Computed values

Crystal	Space group	Theory	Remark	Calculated VBM–CBM gap [eV]	experiment
LiAgTiO3	C2/c	HSE06	-	2.1	-
NaSiB3	Pnma	DD-RSH-CAM	-	0.8	-
BaSi(PO4)2	C2/m	HSE06	-	7.4	-
BaAg3AlSi	P-6m2	PBEsol	-	0.0	-
Th3As4	I-43d	HSE06	-	0.6	band gap = 0.39 eV (experimental value quoted from Schoenes et al.)
ordered Mg0.75Hg0.25Po	P-43m	HSE06	-	0.9	-
strontium digallide (SrGa2)	P6/mmm	r2SCAN	-	0.0	-
CuAgP4	Pc	HSE06	-	1.4	-
Y3CO	Fddd	r2SCAN	-	0.0	-
Mg3IrO6	R-3	HSE06	-	1.9	-
PbSnO4	Cmmm	HSE06	-	1.4	-
Ca4HoO(BO3)3	Cm	HSE06	4f levels left out	6.2	-
P4Se5	Pna21	HSE06+D3	-	2.2	-
Ge2NbN4	P63/mmc	r2SCAN	-	0.0	-
Sr2HfZrSe2S4	P21/m	r2SCANh	-	1.5	-
ReGaGe	P4/nmm	r2SCAN+rVV10	-	0.2	-
La5Bi2Th3SbO8Te	P4mm	HSE06	-	0.4	-
HgTe7	P3121	HSE06	-	1.2	-
NaGaTe2	Cmc21	DD-r2SCANH with spin-orbit coupling	-	1.6	-
double perovskite barium indium tantalate	-	HSE06	-	6.0	-
NiAs-type MgTe	P63/mmc	DD-r2SCANH with spin-orbit coupling	-	1.7	MgTe (F-43m): band gap = 3.5 eV (quoted in the Experimental column of Table 1)
ScHfPt2SnBi	P-4m2	HSE06	-	0.9	-
ordered PbAs0.25P0.75	R-3	r2SCAN+rVV10	-	1.1	-
cubic boron nitride	-	r2SCAN+rVV10	-	5.0	band gap = 6.1 eV (zinc blende, indirect)